Simulation summary

Ca2YSbO6 in P21/c was studied in DFT-PBE, where its calculated E_g equals 3.75 eV.

LiCoO2 in Pna21 was studied in DFT-r2SCAN, where its mean atomic volume equals 10.7 Å³ per atom. When LiCoO2 (R-3m) is measured, the volume is 8.06 Å³/atom (diffraction).

Be2MoI2Cl5 in #28 was studied in r2SCAN+U, where its maximum local moment m_max equals 2.16 μB, its μ_0M equals 0.00 T and its magnetic energy difference ΔE = E_other − E_FM (lowest-energy other order) equals -104 meV per magnetic atom.

CePd4Al8 in #139 was studied in DFT-PBE, where its net spin moment equals 0.00 μB/atom.

Cs4CuO4 in #12 was studied in DFT-r2SCAN (remark: the magnetic order is undecided), where its net spin moment equals 0.11 μB/atom.

Cs15Fe2O3 in P321 was studied in DFT-r2SCAN, where its heat of formation equals -0.50 eV/atom.

Li11Mn2Cl15 in Immm was studied in r2SCAN+U+rVV10, where its net spin moment equals 0.00 μB/atom.

LuAgSe2 in #113 was studied in r2SCAN with spin-orbit coupling, where its ΔE_valley (VBM, r2SCAN) equals 0.000 meV.

Within DFT-r2SCAN, Fe3S4 in I-42m is found to have a mean atomic volume of 20.3 Å³ per atom. In the lab, Fe3S4 (R-3m) shows a volume of 17.13 Å³/atom (diffraction).

Within DFT-PBE, PtSbAs in #198 is found to have a mean atomic volume of 20.9 Å³ per atom.

HoOF in R-3m was studied in r2SCAN+rVV10, where its bulk elastic modulus equals 163 GPa.

Be2PdS3 in #131 was studied in r2SCAN, on the structure from r2SCAN, of the electrons alone, at long wavelengths, where its r2SCAN refractive index equals 2.707 and its Δn (r2SCAN) equals 0.117.

Within DFT-r2SCAN, FeCrS3 in C2/m is found to have a mean atomic volume of 18.5 Å³ per atom.

Cs2RbCaCl5 in #26 was studied in r2SCAN+rVV10, where its net spin moment equals 0.00 μB/atom.

Ba2BiCoO6 in C2/m was studied in DFT-r2SCAN, where its calculated minimum direct band gap equals 0.46 eV.

La2IrSi in Pmc21 was studied in DFT-r2SCAN, where its net spin moment equals 0.00 μB/atom.

NaPH2 in Fddd was studied in DFT-r2SCAN, where its volumetric mass density equals 1.14 g cm⁻³ and its E_coh per atom equals 2.53 eV/atom.

Within r2SCAN+U, Ba3Fe4CrO12 in C2 is found to have a calculated minimum direct band gap of 2.07 eV.

Within r2SCAN+rVV10, Cs2SnO2F2 in I4/mmm is found to have a calculated minimum direct band gap of 2.48 eV.

Within r2SCAN+rVV10, CoMoCl5 in P-1 is found to have a mean atomic volume of 23.1 Å³ per atom.

Cs2AgHgCl6 in #139 was studied in r2SCAN+rVV10, where its mean atomic volume equals 29.0 Å³ per atom.

KMnCl3 in Imma was studied in DFT-HSE06, where its calculated E_g equals 5.40 eV.

Within DFT-HSE06, Li2Cu2Co5O10 in #164 is found to have an electronic band gap at the HSE06 level of 0.00 eV.

Within DFT-r2SCAN, SiClF3 (trifluorochlorosilane) in #160 is found to have a heat of formation of -2.88 eV/atom.

Within DFT-r2SCAN, ordered RuSb0.5P0.5 in #31 is found to have a net spin moment of 0.00 μB/atom.

LiAuO2 in #53 was studied in DFT-HSE06, where its calculated E_g equals 2.97 eV.

CuNiF6 in P-1 was studied in r2SCAN+U, where its mean atomic volume equals 10.8 Å³ per atom.

Within r2SCAN+U, BaFe(SO4)2 in R-3 is found to have a mean atomic volume of 12.9 Å³ per atom.

Within r2SCAN+U, KAgNi2F6 in #225 is found to have a heat of formation of -2.26 eV/atom.

Tl6SI4 in #128 was studied in G0W0 with spin-orbit coupling, where its calculated E_g equals 2.36 eV. Experimentally, it has a band gap of 2.04 eV (direct).

Within DFT-HSE06, BiO2 (bismuth tetroxide) in #15 is found to have a calculated E_g of 2.34 eV. When it is measured, the optical gap is 2.0 eV (at an unstated temperature).

Within DFT-r2SCAN, CePtP in #194 is found to have a volumetric mass density of 9.91 g cm⁻³, an energy above the lowest-energy combination of other phases of -113 meV atom⁻¹, an E_coh per atom of 5.85 eV/atom and a DOS at E_F of 0.73 per eV per atom.